DFT results

We ran PET-OMat-S (machine-learned potential) on Co2NiIn3 [P-3m1] and found that its stiffness matrix element C44 is 34.41 GPa, its Hill-averaged Poisson ratio is 0.345, its longitudinal wave velocity of the polycrystalline aggregate is 4.263 km/s, its transverse elastic wave velocity in the polycrystal is 2.075 km/s and its Debye temperature from elastic constants is 278.9 K.
When TiWRuCu [P4mm] is calculated with PET-OMat-S (machine-learned potential), the stiffness matrix element C44 is 111.3 GPa, the Hill-averaged Poisson ratio is 0.319, the longitudinal wave velocity of the polycrystalline aggregate is 5.165 km/s, the transverse elastic wave velocity in the polycrystal is 2.663 km/s and the Debye temperature from elastic constants is 363.3 K.
We ran MACE-MPA-0+D3(BJ) (machine-learned potential) on Sc2InGaO6 [R3] and found that its stiffness matrix element C44 is 71.21 GPa, its Hill-averaged Poisson ratio is 0.310, its longitudinal wave velocity of the polycrystalline aggregate is 7.080 km/s, its transverse elastic wave velocity in the polycrystal is 3.714 km/s and its Debye temperature from elastic constants is 547.3 K.
We ran PBEsol on Al [Fm-3m] and found that its stiffness matrix element C44 is 39.24 GPa, its Hill-averaged Poisson ratio is 0.316, its longitudinal wave velocity of the polycrystalline aggregate is 6.850 km/s, its transverse elastic wave velocity in the polycrystal is 3.556 km/s and its Debye temperature from elastic constants is 467.9 K. In experiments on it, the C44 is 28 GPa (fcc), the Poisson's ratio is 0.34, the longitudinal speed of sound is 6.32 km/s (at 5 MHz), the transverse speed of sound is 3000 m/s and the Debye temperature is 390 K (fcc, calorimetric, approximate).
When Y2Sc3InN6 [P3m1] is calculated with SevenNet-l3i5 (machine-learned potential), the stiffness matrix element C44 is 97.36 GPa, the Hill-averaged Poisson ratio is 0.254, the longitudinal wave velocity of the polycrystalline aggregate is 7.595 km/s, the transverse elastic wave velocity in the polycrystal is 4.361 km/s and the Debye temperature from elastic constants is 615.4 K.
We ran LDA on wurtzite CdO and found that its stiffness matrix element C44 is 17.56 GPa, its Hill-averaged Poisson ratio is 0.436, its longitudinal wave velocity of the polycrystalline aggregate is 4.396 km/s, its transverse elastic wave velocity in the polycrystal is 1.476 km/s and its Debye temperature from elastic constants is 200.9 K. In the lab, CdO (NaCl type, Fm-3m) shows a Debye temperature of 255 K (298 K, diffraction, X-ray Debye-Waller factors).
When MoCo9 [P-6m2] is calculated with PET-OMat-S (machine-learned potential), the stiffness matrix element C44 is 80.70 GPa, the Hill-averaged Poisson ratio is 0.311, the longitudinal wave velocity of the polycrystalline aggregate is 5.684 km/s, the transverse elastic wave velocity in the polycrystal is 2.975 km/s and the Debye temperature from elastic constants is 440.5 K.
When TiSiC2 [P6_3mc] is calculated with PET-OMat-S (machine-learned potential), the stiffness matrix element C44 is 57.64 GPa.